Computed values

| crystal | symmetry | system | theory | remark | result | observed |
|---|---|---|---|---|---|---|
| Pt5RuGe2Si | Pm, no. 6 | - | DFT (PBE) | - | unit cell dimension a 6.397 Å; cell length b 3.755 Å; c-axis lattice parameter 6.468 Å; crystal density 14.91 g cm⁻³; average nearest-neighbor distance 2.440 Å; conventional unit cell angle β 116.4 degrees | - |
| Cr3Mn3P2 | C2, no. 5 | - | DFT (PBE) | - | unit cell dimension a 12.71 Å; cell length b 4.433 Å; c-axis lattice parameter 9.001 Å; conventional unit cell angle β 134.8 degrees | - |
| ordered Ge0.5Si2.5N4 | R-3m, no. 166 | - | r2SCAN meta-GGA | - | unit cell dimension a 5.519 Å; c-axis lattice parameter 13.58 Å; crystal density 4.522 g cm⁻³; average nearest-neighbor distance 1.814 Å | - |
| TaTiN2 | P4/mmm, no. 123 | biaxial ε∥ = +2.4%, (001) plane | DFT-LDA | - | unit cell dimension a 3.101 Å; c-axis lattice parameter 4.237 Å; crystal density 10.47 g cm⁻³; average nearest-neighbor distance 2.118 Å; shortest N–neighbor distance in the first coordination shell 2.118 Å; maximum first-shell bond length around nitrogen 2.193 Å | - |
| InCu7O4 | C2/m | -1% biaxial strain in the (100) plane | DFT (PBEsol) | - | unit cell dimension a 6.428 Å; cell length b 5.860 Å; c-axis lattice parameter 9.032 Å; crystal density 6.205 g cm⁻³; average nearest-neighbor distance 1.880 Å; shortest O–neighbor distance in the first coordination shell 1.819 Å | - |
| BiTaO4 | Cmc21, no. 36 | - | DFT (PBE) | - | unit cell dimension a 3.944 Å; cell length b 15.52 Å; c-axis lattice parameter 5.699 Å; crystal density 8.644 g cm⁻³; average nearest-neighbor distance 2.040 Å; shortest O–neighbor distance in the first coordination shell 1.893 Å | BiTaO4 (phase not stated): density = 9.149 g/cm³ (from XRD lattice parameters) |
| K2CaFeF7 | Imma, no. 74 | - | PBE+U | - | unit cell dimension a 7.950 Å; cell length b 11.21 Å; c-axis lattice parameter 8.301 Å | - |
| Mn6RuPd | P-6m2, no. 187 | biaxial ε∥ = +0.75%, (0001) plane | DFT (PBEsol) | - | unit cell dimension a 5.154 Å; c-axis lattice parameter 3.964 Å; crystal density 9.781 g cm⁻³; average nearest-neighbor distance 2.414 Å; shortest Ru–neighbor distance in the first coordination shell 2.551 Å; maximum first-shell bond length around ruthenium 2.580 Å | - |
| In2PAs | P3m1 | - | DFT (PBEsol) | - | unit cell dimension a 4.222 Å; c-axis lattice parameter 13.87 Å; crystal density 5.204 g cm⁻³; average nearest-neighbor distance 2.577 Å | - |
| Ge2Sc2Te5 | P-3m1 | - | rev-vdW-DF2 | - | unit cell dimension a 4.170 Å; c-axis lattice parameter 17.05 Å; crystal density 5.646 g cm⁻³; average nearest-neighbor distance 2.917 Å | - |
| ZrSiSe4 | P-4m2, no. 115 | 1 GPa | DFT (PBEsol) | - | unit cell dimension a 4.398 Å; c-axis lattice parameter 6.813 Å; crystal density 5.484 g cm⁻³; average nearest-neighbor distance 2.534 Å; shortest Se–neighbor distance in the first coordination shell 2.505 Å; maximum first-shell bond length around selenium 2.563 Å | - |
| RbAu4In2 | I4/mcm, no. 140 | -0.8% [001] uniaxial strain | r2SCAN meta-GGA | - | unit cell dimension a 9.026 Å; c-axis lattice parameter 8.199 Å; crystal density 10.97 g cm⁻³; average nearest-neighbor distance 2.837 Å; shortest In–neighbor distance in the first coordination shell 2.747 Å; maximum first-shell bond length around indium 2.989 Å | unstrained RbAu4In2 (I4/mcm): a = 8.835, c = 8.274 Å (293 K, diffraction) |
| NbSiC2 | P3m1 | +0.75% uniaxial strain along [1-100] | DFT (PBEsol) | - | unit cell dimension a 3.204 Å; c-axis lattice parameter 16.47 Å; crystal density 4.955 g cm⁻³; average nearest-neighbor distance 1.957 Å; shortest Nb–neighbor distance in the first coordination shell 2.038 Å; maximum first-shell bond length around niobium 2.159 Å | - |
| AlMoCo6 | P-6m2 | +0.8% biaxial strain in the (11-20) plane | DFT (PBE) | - | unit cell dimension a 5.102 Å; c-axis lattice parameter 4.132 Å; crystal density 8.560 g cm⁻³; average nearest-neighbor distance 2.495 Å; shortest Mo–neighbor distance in the first coordination shell 2.523 Å; maximum first-shell bond length around molybdenum 2.563 Å | - |
| Ba3Ru2MnO9 | P63/mmc | - | PBE+U | - | unit cell dimension a 5.848 Å; c-axis lattice parameter 14.36 Å | - |
| hexagonal Na3Bi | P63/mmc, no. 194 | - | DFT (PBE) | - | unit cell dimension a 5.472 Å; c-axis lattice parameter 9.732 Å; crystal density 3.658 g cm⁻³; average nearest-neighbor distance 3.197 Å | a = 5.45, c = 9.66 Å (Na3As type), density = 3.7 g/cm³ |
| ordered Hf0.2Ti0.8Se2 | P-3m1, no. 164 | - | PBE+D3(BJ) | - | unit cell dimension a 3.534 Å; c-axis lattice parameter 29.41 Å; crystal density 6.054 g cm⁻³; average nearest-neighbor distance 2.568 Å; shortest Ti–neighbor distance in the first coordination shell 2.551 Å; maximum first-shell bond length around titanium 2.552 Å | - |
| RbPb2I5 | I4/mcm, no. 140 | 2 GPa | DFT (PBEsol) | - | unit cell dimension a 8.673 Å; c-axis lattice parameter 14.67 Å; crystal density 6.826 g cm⁻³; average nearest-neighbor distance 3.220 Å; shortest I–neighbor distance in the first coordination shell 3.140 Å; maximum first-shell bond length around iodine 3.275 Å | - |
| MoSe2 | Pa-3, no. 205 | 3 GPa | DFT (PBEsol) | - | unit cell dimension a 6.139 Å; crystal density 7.290 g cm⁻³; average nearest-neighbor distance 2.535 Å; average Mo-site bond length (6 nearest neighbors) 2.535 Å | MoSe2 (P63/mmc) at ambient pressure: density = 6.9 g/cm³ |
| BiFeO3 | R3c, no. 161 | biaxial ε∥ = +1.5%, (0001) plane | DFT (PBEsol) | not the ground state | unit cell dimension a 5.542 Å; c-axis lattice parameter 13.18 Å; crystal density 8.892 g cm⁻³; average nearest-neighbor distance 2.044 Å; shortest Bi–neighbor distance in the first coordination shell 2.376 Å; maximum first-shell bond length around bismuth 2.447 Å | unstrained BiFeO3 (R3c): a = 5.578, c = 13.865 Å (powder XRD), density = 8.39 g/cm³ (polycrystal, X-ray) |
| HfNb4N5 | Immm, no. 71 | - | DFT (PBEsol) | - | unit cell dimension a 3.098 Å; cell length b 4.362 Å; c-axis lattice parameter 15.83 Å; crystal density 9.629 g cm⁻³; average nearest-neighbor distance 2.181 Å; shortest Hf–neighbor distance in the first coordination shell 2.173 Å | - |
| SiO2 | Fddd | -0.5% uniaxial strain along [100] | DFT (PBEsol) | - | unit cell dimension a 4.715 Å; cell length b 9.487 Å; c-axis lattice parameter 14.84 Å; crystal density 2.405 g cm⁻³; average nearest-neighbor distance 1.616 Å; shortest O–neighbor distance in the first coordination shell 1.610 Å | unstrained SiO2 (amorphous, fused quartz fiber): density = 2.2 g/cm³ |
| PdS2 | Pbca, no. 61 | biaxial ε∥ = -2.4%, (001) plane | PBE+D3(BJ) | - | unit cell dimension a 5.378 Å; cell length b 5.442 Å; c-axis lattice parameter 7.475 Å; crystal density 5.178 g cm⁻³; average nearest-neighbor distance 2.155 Å; shortest Pd–neighbor distance in the first coordination shell 2.303 Å | PdS2 (Pbca): a = 5.46, b = 5.541, c = 7.531 Å (powder, on the paper's own axes); unstrained PdS2 (Pbca): density = 4.75 g/cm³ |
| ordered In0.5Ga0.5Se | R3m, no. 160 | +4.5% [1-100] uniaxial strain | r²SCAN+D3(BJ) | - | unit cell dimension a 4.002 Å; c-axis lattice parameter 24.42 Å; crystal density 5.180 g cm⁻³; average nearest-neighbor distance 2.560 Å; shortest In–neighbor distance in the first coordination shell 2.615 Å; maximum first-shell bond length around indium 2.636 Å | - |